{"compound": "Ga2ScSr", "space_group": "Amm2", "method": "MS2", "computed band gap [eV]": 0.0}
{"compound": "1T-PtS2", "space_group": "P-3m1", "system": "-1.5% (10-10) biaxial strain", "method": "optB88-vdW", "volume [Å³ per atom]": 19, "experiment": "unstrained PtS2 (P-3m1): volume 18.26 Å³/atom (diffraction)"}
{"compound": "orthorhombic MgSiN2", "space_group": "Pna21", "system": "+0.75% (100) biaxial strain", "method": "r²SCAN", "energy relative to the unstrained cell [meV/atom]": 1.369, "mean in-plane stress, positive in tension [GPa]": 2.742}
{"compound": "vacancy-ordered double perovskite Cs2TeCl6", "space_group": "Fm-3m", "method": "GGA-PBEsol", "energy of formation [eV per atom]": -1.4}
{"compound": "ScY3C2Se2", "space_group": "P3m1", "method": "PET-OMat-S (machine-learned potential)", "bulk modulus [GPa]": 100}
{"compound": "AuIr5", "space_group": "P4/mmm", "method": "DFT-LDA", "density of states within about 0.2 eV of the Fermi level [states/eV per atom]": 0.901}
{"compound": "Zn3S2Se", "space_group": "R3m", "system": "+3% (0001) biaxial strain", "method": "Stillinger-Weber (force field)", "volume [Å³ per atom]": 22}
{"compound": "Zn2YGe", "space_group": "P4/mmm", "method": "DFT-LDA", "volume [Å³ per atom]": 17}
{"compound": "NiHg", "space_group": "Pm-3m", "method": "r²SCAN", "volume [Å³ per atom]": 15, "experiment": "NiHg (P4/mmm): volume 13.99 Å³/atom (diffraction)"}
{"compound": "Sc4CdP4S", "space_group": "R3m", "method": "PET-OMAD-S (machine-learned potential)", "energy of formation [eV per atom]": -0.9}
{"compound": "Na2RbPS4", "space_group": "I-42m", "method": "SOGGA", "lowest optical phonon at the zone centre (negative if imaginary) [cm⁻¹]": 55.24, "mean electronic relative permittivity": 3.714, "long-wavelength refractive index (mean over directions)": 1.927, "birefringence (extraordinary less ordinary index)": 0.013}
{"compound": "ZnMgO2", "space_group": "I41/amd", "system": "under 5 GPa", "method": "r²SCAN", "computed smallest direct gap [eV]": 4.120, "experiment": "ZnMgO2 (alloy, P63mc): band gap 4.5 eV (film)"}
{"compound": "Cu3K3P2", "space_group": "R-3m", "method": "GGA-PBEsol", "shear modulus (Hill average) [GPa]": 14.03, "Young's modulus (Hill average) [GPa]": 36.52, "elastic constant C11 [GPa]": 51.21, "elastic constant C12 [GPa]": 14.25, "elastic constant C13 [GPa]": 22.16}
{"compound": "SnAlLa", "space_group": "P-6m2", "method": "r²SCAN", "density of states within about 0.2 eV of the Fermi level [states/eV per atom]": 0.222}
{"compound": "GaAlCu2O4", "space_group": "P-3m1", "system": "1/1 superlattice", "method": "GGA-PBEsol", "shear modulus (Hill average) [GPa]": 70.62, "Young's modulus (Hill average) [GPa]": 186.6, "highest zone-centre vibration of the computed cell [cm⁻¹]": 775.4, "Poisson's ratio (Hill average)": 0.321, "longitudinal speed of sound in a polycrystal [km/s]": 6.844, "transverse speed of sound in a polycrystal [km/s]": 3.512}
{"compound": "SnCaSr2Te2Se2", "space_group": "P2/m", "method": "GGA-PBEsol", "mean electron mass [electron masses]": 0.36}